{"formula": "Mo2W2Se3Te5", "sg": "P3m1, no. 156", "xc": "rev-vdW-DF2", "cell parameter a [Å]": 3.448, "unit-cell parameter c [Å]": 27.36, "theoretical density [g/cm^3]": 8.457, "avg. NN distance rNN [Å]": 2.644}
{"formula": "bismuth thiochloride (BiSCl)", "sg": "Pnma, no. 62", "case": "using the BiSBr cell parameters", "measured": "unstrained BiSCl (Pnma): band gap 1.89 eV (experimental value quoted from Springer Materials)", "xc": "r2SCAN+D3(BJ)", "calculated minimum direct band gap [eV]": 2.260}
{"formula": "calcium nickel nitride (CaNiN)", "sg": "P4/mmm, no. 123", "case": "uniaxial strain ∥ [001]: +1.6%", "xc": "r2SCAN", "average Poisson strain [%]": -0.264}
{"formula": "Y3PdIn5", "sg": "P-62m", "xc": "HISS", "electronic DOS in a window of about ±0.2 eV centered on the Fermi energy [states/eV per atom]": 0.234}
{"formula": "MgB2GeO6", "sg": "R-3", "case": "+4.5% shear strain between [1-100] and [0001]", "xc": "evGW0@r2SCAN", "calculated minimum direct band gap [eV]": 8.096}
{"formula": "Pb4Cd2Se3Te3", "sg": "Cm", "xc": "r2SCAN", "remark": "doubtful", "electron effective mass [m₀]": 0.21}
{"formula": "In2Ca6O", "sg": "Fm-3m, no. 225", "case": "under biaxial strain of -1% in the (110) plane", "xc": "PBEsol", "mean atomic volume [A^3/atom]": 26}
{"formula": "C4H3ClN2", "sg": "P21/c", "xc": "rVV10", "mean atomic volume [A^3/atom]": 11}
{"formula": "orthophosphoric acid (H3PO4)", "sg": "Cm, no. 8", "case": "at 2 GPa", "measured": "H3PO4 (P212121) at ambient pressure: volume 8.37 Å³/atom (295 K, diffraction)", "xc": "LDA", "remark": "doubtful: it relaxed to a cell whose proportions differ from the given one's by over 8%", "mean atomic volume [A^3/atom]": 7}
{"formula": "Mg2RuCu", "sg": "P4/mmm", "case": "+2% biaxial strain in the (110) plane", "xc": "PET-OMat-S (machine-learned potential)", "mean atomic volume [A^3/atom]": 16}
{"formula": "PtRu5CoTa5", "sg": "Imm2, no. 44", "case": "[010]–[001] shear strain: +6.75%", "xc": "vdW-DF", "electronic DOS in a window of about ±0.4 eV centered on the Fermi energy [states/eV per atom]": 0.760}
{"formula": "Al4CuPt2", "sg": "I4/mmm, no. 139", "xc": "HSE06", "mean atomic volume [A^3/atom]": 15}